8H-ZnS: theory against experiment

Band gap
- calculated, PBE+D3(BJ): 2.03 eV
- calculated, AM05: 2.07 eV
- calculated, DFT (LDA): 2.08 eV
- calculated, PBE0@PBE: 4.17 eV
- calculated, DFT-HSE06: 3.39 eV
- calculated, TM: 2.28 eV
- calculated, GW (G₀W₀@r2SCAN): 3.65 eV
- calculated, DFT-PBEsol: 2.10 eV
- calculated, optPBE-vdW: 1.98 eV
- calculated, mBJ: 3.75 eV
- calculated, vdW-DF-C09: 2.26 eV
- calculated, DFT-PBE: 2.03 eV
- calculated, DFT-r2SCAN: 2.72 eV
- calculated, PBE+U: 2.36 eV
- experiment: 3.83 eV (8H)

Volume
- calculated, r2SCAN+D4: 19.35 Å³/atom
- calculated, DFT-HSE06: 19.96 Å³/atom
- calculated, PET-OMat-S (machine-learned potential): 20.21 Å³/atom
- calculated, CHGNet 0.3.0 (machine-learned potential): 20.24 Å³/atom
- calculated, LAK: 20.34 Å³/atom
- calculated, SevenNet-l3i5+D3(BJ) (machine-learned potential): 19.5 Å³/atom
- calculated, DFT-PBE: 20.19 Å³/atom
- calculated, PET-MAD-S 1.6+D3(BJ) (machine-learned potential): 19.27 Å³/atom
- calculated, DFT-PBEsol: 19.24 Å³/atom
- calculated, DFT-r2SCAN: 19.57 Å³/atom
- calculated, Stillinger-Weber (force field): 19.75 Å³/atom
- calculated, PET-OMAD-S (machine-learned potential): 19.22 Å³/atom
- calculated, SevenNet-0 (machine-learned potential): 20.25 Å³/atom
- calculated, DFT (LDA): 18.95 Å³/atom
- experiment: 19.71 Å³/atom (8-layer polytype, diffraction)

Lattice constant a
- calculated, DFT-HSE06: 3.836 Å
- calculated, DFT-PBEsol: 3.788 Å
- calculated, DFT-PBE: 3.848 Å
- calculated, DFT-r2SCAN: 3.809 Å
- experiment: 3.82 Å (8H)